Computed values

| Compound | Space group | System | Functional | Remark | Result | lab value |
|---|---|---|---|---|---|---|
| stannite Cu2CdSnSe4 | - | - | PBE | - | unit-cell edge length a 5.908 angstrom; c 11.59 angstrom; density 5.534 g cm⁻³; ⟨d_NN⟩ 2.493 angstrom; shortest bond length from Cu to its first coordination sphere 2.439 angstrom; distance from Cu to its farthest first-shell neighbor 2.439 angstrom | a = 5.831, c = 11.394 Å (stannite, 300 K), density 5.78 g/cm³ (tetragonal, calculated from lattice parameters, X-ray) |
| orthorhombic KEuPd5Cu5 | Cmm2 | - | PBEsol | - | unit-cell edge length a 5.417 angstrom; b 9.053 angstrom; c 8.085 angstrom; density 8.719 g cm⁻³; ⟨d_NN⟩ 2.591 angstrom; shortest bond length from Eu to its first coordination sphere 3.054 angstrom | - |
| tetragonal Hf4Ni4Si7 | I4/mmm | - | PBE | - | unit-cell edge length a 12.88 angstrom; c 5.105 angstrom | a = 12.87, c = 5.09 Å (Co4Zr4Ge7 type) |
| monoclinic Ag2CoSiO4 | Pc | - | PBE+U | - | unit-cell edge length a 5.566 angstrom; b 5.561 angstrom; c 8.839 angstrom; angle between the a and c axes of the conventional cell 127.9 ° | - |
| monoclinic ordered Ga0.5Al0.5BN2 | Cm | - | r2SCAN | - | unit-cell edge length a 10.54 angstrom; b 2.835 angstrom; c 5.016 angstrom; density 4.359 g cm⁻³; ⟨d_NN⟩ 1.668 angstrom; angle between the a and c axes of the conventional cell 117.6 ° | - |
| trigonal LaScO3 | P3m1 | pressurized to 8 GPa | r2SCAN | - | unit-cell edge length a 3.654 angstrom; c 5.672 angstrom; density 5.869 g cm⁻³; ⟨d_NN⟩ 2.175 angstrom; shortest bond length from La to its first coordination sphere 2.307 angstrom; distance from La to its farthest first-shell neighbor 2.467 angstrom | LaScO3 (perovskite, Pnma) at ambient pressure: density 5.786 g/cm³ (from unit-cell volume) |
| kappa-Al2O3 | - | - | r2SCAN | - | unit-cell edge length a 4.833 angstrom; b 8.307 angstrom; c 8.932 angstrom; density 3.777 g cm⁻³; ⟨d_NN⟩ 1.797 angstrom; shortest bond length from Al to its first coordination sphere 1.741 angstrom | a = 4.844, b = 8.33, c = 8.955 Å (diffraction, on the paper's own axes), density 3.72 g/cm³ (κ) |
| Ni4Ag3In3 | P2/m | - | PBE | - | unit-cell edge length a 5.304 angstrom; b 4.397 angstrom; c 7.440 angstrom; density 8.640 g cm⁻³; ⟨d_NN⟩ 2.608 angstrom; angle between the a and c axes of the conventional cell 90.22 ° | - |
| MoSSe | - | sheet | r2SCAN | - | unit-cell edge length a 3.250 angstrom; ⟨d_NN⟩ 2.451 angstrom; vertical height h between the lowest and highest atoms 3.206 angstrom; shortest bond length from S to its first coordination sphere 2.414 angstrom; distance from S to its farthest first-shell neighbor 2.414 angstrom | - |
| orthorhombic MgZnSiO4 | Imma | +1.2% [001] uniaxial strain | PBEsol | - | unit-cell edge length a 5.686 angstrom; b 5.761 angstrom; c 8.210 angstrom; density 4.489 g cm⁻³; ⟨d_NN⟩ 1.787 angstrom; shortest bond length from O to its first coordination sphere 1.669 angstrom | - |
| tetragonal MnFe2Ni2 | P4/mmm | -1.5% [001] uniaxial strain | PBE | doubtful | unit-cell edge length a 2.516 angstrom; c 17.71 angstrom; density 8.413 g cm⁻³; ⟨d_NN⟩ 2.509 angstrom; shortest bond length from Ni to its first coordination sphere 2.507 angstrom; distance from Ni to its farthest first-shell neighbor 2.516 angstrom | - |
| Ba2SrTi3O9 | Cmmm | +1% biaxial strain in the (001) plane | r2SCAN | - | unit-cell edge length a 5.675 angstrom; b 17.00 angstrom; c 3.942 angstrom; density 5.673 g cm⁻³; ⟨d_NN⟩ 2.149 angstrom; shortest bond length from Ba to its first coordination sphere 2.810 angstrom | - |
| orthorhombic ordered CrSe0.5Te0.5 | Amm2 | - | PBEsol | - | unit-cell edge length a 6.038 angstrom; b 3.881 angstrom; c 6.578 angstrom; density 6.691 g cm⁻³; ⟨d_NN⟩ 2.628 angstrom; shortest bond length from Cr to its first coordination sphere 2.588 angstrom | - |
| monoclinic ordered Mg0.5Cd0.5Te0.75Se0.25 | C2 | -1.5% (001) biaxial strain | PBEsol | - | unit-cell edge length a 13.99 angstrom; b 6.250 angstrom; c 6.452 angstrom; density 4.830 g cm⁻³; ⟨d_NN⟩ 2.666 angstrom; shortest bond length from Se to its first coordination sphere 2.570 angstrom | - |
| trigonal GeIn3SbSe7 | P3m1 | - | rVV10 | - | unit-cell edge length a 4.078 angstrom; c 22.05 angstrom; density 5.709 g cm⁻³; ⟨d_NN⟩ 2.792 angstrom; shortest bond length from Ge to its first coordination sphere 2.854 angstrom; distance from Ge to its farthest first-shell neighbor 2.871 angstrom | - |
| monoclinic Ca2SnTeO6 | C2/m | +1.5% (001) biaxial strain | PBE | - | unit-cell edge length a 10.13 angstrom; b 5.929 angstrom; c 5.732 angstrom; density 5.003 g cm⁻³; ⟨d_NN⟩ 2.165 angstrom; shortest bond length from Sn to its first coordination sphere 2.109 angstrom | - |
| Ni4GeSi | P-6m2 | - | PBE | - | unit-cell edge length a 3.970 angstrom; c 5.049 angstrom; density 8.084 g cm⁻³; ⟨d_NN⟩ 2.354 angstrom | - |
| orthorhombic Pd2Si | Pnnm | - | r2SCAN | - | unit-cell edge length a 4.368 angstrom; b 7.229 angstrom; c 2.848 angstrom; density 8.897 g cm⁻³; ⟨d_NN⟩ 2.432 angstrom; shortest bond length from Si to its first coordination sphere 2.432 angstrom | Pd2Si (hexagonal, large cell, P-62m): density 9.46 g/cm³ |
| ZrSe3 | - | sheet | PBEsol | - | unit-cell edge length a 3.722 angstrom; b 5.350 angstrom; ⟨d_NN⟩ 2.550 angstrom; vertical height h between the lowest and highest atoms 6.156 angstrom; shortest bond length from Zr to its first coordination sphere 2.725 angstrom; distance from Zr to its farthest first-shell neighbor 2.842 angstrom | - |
| monoclinic ordered Ga1.5Al0.5O3 | Cm | +1% [010] uniaxial strain | PBEsol | - | unit-cell edge length a 12.09 angstrom; b 3.037 angstrom; c 5.776 angstrom; density 5.363 g cm⁻³; ⟨d_NN⟩ 1.857 angstrom; shortest bond length from Al to its first coordination sphere 1.867 angstrom | - |
| trigonal ordered Hg0.25Mg0.75S0.5Se0.5 | P3m1 | -3% (11-20) biaxial strain | r2SCAN | - | unit-cell edge length a 4.099 angstrom; c 13.09 angstrom; density 4.188 g cm⁻³; ⟨d_NN⟩ 2.476 angstrom; shortest bond length from Hg to its first coordination sphere 2.546 angstrom; distance from Hg to its farthest first-shell neighbor 2.649 angstrom | - |
| cubic BaMnWSnO6 | F-43m | - | PBEsol | - | unit-cell edge length a 8.055 angstrom; density 7.508 g cm⁻³; ⟨d_NN⟩ 2.133 angstrom | - |
| orthorhombic Cs2S3 | Cmc2_1 | - | r2SCAN | - | unit-cell edge length a 7.717 angstrom; b 11.16 angstrom; c 8.160 angstrom; density 3.420 g cm⁻³; ⟨d_NN⟩ 2.630 angstrom; shortest bond length from S to its first coordination sphere 2.081 angstrom | a = 7.712, b = 10.939, c = 8.111 Å (diffraction, on the paper's own axes), density 3.47 g/cm³ |
| orthorhombic W8SiCN6 | Fmm2 | -3% [100] uniaxial strain | PBEsol | - | unit-cell edge length a 5.640 angstrom; b 5.863 angstrom; c 20.60 angstrom; density 15.55 g cm⁻³; ⟨d_NN⟩ 2.183 angstrom; shortest bond length from C to its first coordination sphere 2.249 angstrom | - |